Simulation summary

PBEsol gives NdO2 (neodymium oxide) [#225] (at 4 GPa) a lattice constant a of 5.303 Å, a calculated density of 7.849 g/cm^3, an avg. NN distance r_NN of 2.296 Å and an average of the 8 shortest interatomic distances from the Nd site of 2.296 Å.
PBE+U gives NaYMnO4 [Pbcm] a lattice constant a of 12.24 Å, a length of lattice vector b of 5.339 Å and a c of 5.235 Å.
r²SCAN predicts that Ta2NbN3 (tantalum niobium nitride) [#44] (+1.2% biaxial strain in the (001) plane) has a lattice constant a of 5.898 Å, a length of lattice vector b of 9.141 Å, a c of 5.173 Å, a calculated density of 11.83 g/cm^3, an avg. NN distance r_NN of 2.084 Å and a minimum first-shell coordination distance d_min of Ta of 2.029 Å.
PBE gives intermetallic TiFe3Co2 [#65] (-2% biaxial strain in the (010) plane) (remark: doubtful) a lattice constant a of 3.924 Å, a length of lattice vector b of 12.36 Å, a c of 2.892 Å, a calculated density of 7.892 g/cm^3, an avg. NN distance r_NN of 2.438 Å and a minimum first-shell coordination distance d_min of Co of 2.438 Å.
PBE gives a 2D slab of PdTaNbS6 (palladium tantalum niobium sulfide) (+6% uniaxial strain along a shortest lattice vector) a lattice constant a of 3.479 Å, a length of lattice vector b of 18.13 Å, an avg. NN distance r_NN of 2.426 Å, a thickness between the outermost atoms of 3.618 Å, a minimum first-shell coordination distance d_min of S of 2.339 Å and a distance from sulfur to the furthest atom in its first coordination sphere of 2.607 Å.
r²SCAN gives ordered W0.125Mo0.875N [#8] (+1.5% biaxial strain in the (010) plane) a lattice constant a of 10.19 Å, a length of lattice vector b of 5.679 Å, a c of 5.718 Å, a calculated density of 9.707 g/cm^3, an avg. NN distance r_NN of 2.166 Å and a minimum first-shell coordination distance d_min of Mo of 2.133 Å.
r²SCAN gives O2 Si1 [#181] a lattice constant a of 5.062 Å, a c of 5.544 Å, a calculated density of 2.433 g/cm^3, an avg. NN distance r_NN of 1.609 Å, a minimum first-shell coordination distance d_min of Si of 1.609 Å and a distance from silicon to the furthest atom in its first coordination sphere of 1.609 Å. In experiments on it, a = 5.01, c = 5.47 Å (β-quartz, high-temperature phase) and the density is 2.533 g/cm³ (high quartz (hexagonal, called α in source), high-temperature form).
PBEsol gives ordered In0.75Ga0.25P [#25] (+3% biaxial strain in the (001) plane) a lattice constant a of 4.195 Å, a length of lattice vector b of 8.409 Å, a c of 5.578 Å, a calculated density of 4.541 g/cm^3, an avg. NN distance r_NN of 2.476 Å and a minimum first-shell coordination distance d_min of In of 2.547 Å.
r²SCAN gives HfNbTi2Si4 (hafnium niobium titanium silicide) [#47] (at 2.5 GPa) a lattice constant a of 3.630 Å, a length of lattice vector b of 4.455 Å, a c of 7.553 Å, a calculated density of 6.518 g/cm^3 and an avg. NN distance r_NN of 2.593 Å.
r2SCAN+rVV10 predicts that Cl5 O4 Re2 [#1] has a lattice constant a of 5.539 Å, a length of lattice vector b of 5.925 Å, a c of 7.726 Å, a calculated density of 4.349 g/cm^3 and an avg. NN distance r_NN of 1.960 Å. In experiments on it, a = 5.78, b = 6.02 Å (crystal structure determination, on the paper's own axes).
PBE predicts that Ba3 Bi1 P1 [#187] has a lattice constant a of 5.374 Å, a c of 9.957 Å, a calculated density of 4.346 g/cm^3 and an avg. NN distance r_NN of 3.218 Å.
PBE gives CdHg5Te6 (cadmium mercury telluride) [#6] a lattice constant a of 8.130 Å, a length of lattice vector b of 4.711 Å, a c of 11.51 Å, a calculated density of 7.087 g/cm^3, an avg. NN distance r_NN of 2.874 Å and a cell angle beta (conventional cell) of 90.19 degrees.
PBEsol predicts that ordered Cd0.5Zn0.5Te [#115] has a lattice constant a of 4.427 Å, a c of 6.321 Å, a calculated density of 5.805 g/cm^3, an avg. NN distance r_NN of 2.685 Å, a minimum first-shell coordination distance d_min of Cd of 2.795 Å and a distance from cadmium to the furthest atom in its first coordination sphere of 2.795 Å.
PBE+U predicts that Co1 Na3 O8 P2 [#15] has a lattice constant a of 9.138 Å, a length of lattice vector b of 5.113 Å, a c of 13.96 Å and a cell angle beta (conventional cell) of 93.10 degrees.
LDA gives Al2 As3 In2 N1 [#6] (-2.4% uniaxial strain along [100]) a lattice constant a of 5.283 Å, a length of lattice vector b of 3.835 Å, a c of 8.092 Å, a calculated density of 5.292 g/cm^3, an avg. NN distance r_NN of 2.245 Å and a minimum first-shell coordination distance d_min of As of 2.406 Å.
PBEsol gives Cs2LiVS4 (cesium lithium vanadium sulfide) [#70] (-1.2% uniaxial strain along [010]) a lattice constant a of 5.815 Å, a length of lattice vector b of 13.47 Å, a c of 24.16 Å, a calculated density of 3.173 g/cm^3, an avg. NN distance r_NN of 2.513 Å and a minimum first-shell coordination distance d_min of Cs of 3.495 Å. Experiment gives Cs2LiVS4 (Fddd) a = 5.832, b = 13.61, c = 24.177 Å (diffraction, on the paper's own axes).